HSE06 predicts that CrCuSeTe [P3m1, #156] has a net magnetic moment μ of 0.75 μB per atom.
PET-OMat-S (machine-learned potential) gives KMgNdHg [F-43m, #216] a heat of formation of 0.03 eV/atom.
SevenNet-0 (machine-learned potential) predicts that Mo2Co [I4/mcm] has a heat of formation of -0.03 eV/atom.
PBEsol gives Pb2HfTiO6 [Pmm2, #25] a computed bandgap of 2.28 eV.
SevenNet-0 (machine-learned potential) gives ordered Zr0.5Ti0.5N [P4/mmm, #123] an atomic volume of 11.1 Å³/atom.
rev-vdW-DF2 gives WHfTe4 [P-6m2, #187] (with the lattice vectors of WReTe4) a mean nearest-neighbour distance of 2.793 Å and a mean distance d_avg of the 6 nearest atoms from the Hf site of 2.844 Å.
HSE03 gives BaSr2Ti3O9 [P4/mmm] a computed bandgap of 2.91 eV.
PBE+U gives EuFe2Co2Ge2 [Pnnm, #58] an atomic volume of 15.2 Å³/atom.
PBEsol predicts that Na3Cl2F [I4/mmm] (on the lattice of Ag3Cl2F) (remark: without LO-TO splitting) has a top zone-centre optical mode of 307 cm-1.
PBEsol gives AuYH4 [Cmmm, #65] (pressurized to 4.5 GPa) a D(E) averaged from about 0.2 eV below to about 0.2 eV above EF of 0.095 states/eV per atom.
MACE-MPA-0 (machine-learned potential) gives TiIr4Al [F-43m, #216] an atomic volume of 16.0 Å³/atom.
r2SCAN predicts that BAl3Sb4 [Pmm2, #25] has a heat of formation of 0.33 eV/atom.
PBE gives Fe4Co3Ni [Cmmm, #65] (+0.75% uniaxial strain parallel to [010]) an atomic volume of 11.5 Å³/atom.
GFN1-xTB (tight binding) predicts that VSi5C6 [P-4m2, #115] (+1.5% uniaxial strain parallel to [001]) has a computed bandgap of 0.00 eV.
PBEsol gives BaMn2As2 [I4/mmm, #139] (biaxial ε∥ = +1%, (110) plane) a lattice constant a of 4.012 Å, a cell length c of 13.15 Å, a density of 6.230 g/cm³, a mean nearest-neighbour distance of 2.639 Å, a shortest center-to-vertex distance in the As coordination polyhedron of 2.454 Å and a d_max from As to its first coordination shell of 2.454 Å. As measured, unstrained BaMn2As2 (tetragonal ThCr2Si2-type, I4/mmm) has a = 4.169, c = 13.473 Å (single crystal, 293 K, single-crystal x-ray diffraction).
PBEsol predicts that ZrCoNiSi2 [I-4m2, #119] has a D(E) averaged from about 0.2 eV below to about 0.2 eV above EF of 0.699 states/eV per atom, a spin polarization ratio near the Fermi energy of 9.80 % and a maximum atom-resolved spin moment of 0.364 μB.
PBE+U predicts that LiCr7O12 [Im-3] has an atomic volume of 10.2 Å³/atom.
r2SCAN gives HfNbN2 [P4/mmm, #123] an atomic volume of 11.2 Å³/atom.
MACE-MPA-0 (machine-learned potential) gives Ba2SrTi3O9 [P3m1, #156] an atomic volume of 13.1 Å³/atom.
GW (G0W0@PBE) predicts that beta-H2CdO2 (-1% uniaxial strain parallel to [0001]) has a computed direct gap Eg,dir of 3.768 eV.
PBE gives Sn2GeSe3 [P-3m1, #164] a lattice constant a of 4.187 Å, a cell length c of 10.30 Å, a density of 5.810 g/cm³ and a mean nearest-neighbour distance of 2.943 Å.
SCAN gives rock-salt ZrN (biaxial ε∥ = +3%, (001) plane) an atomic volume of 12.6 Å³/atom. Measurements on unstrained ZrN (Fm-3m) find a volume of 11.99 Å³/atom (diffraction).
PET-OMat-S (machine-learned potential) predicts that a freestanding sheet of MoSe2 (εyy = +2.4%, other strain components zero, y in-plane and ⊥ shortest lattice vector) has a minimum optical phonon frequency ω_min at the Γ point (imaginary modes negative) of 159.7 cm-1.
PBEsol gives InGa2As3 [I-4m2] (-1.6% biaxial strain in the (001) plane) an atomic volume of 24.0 Å³/atom.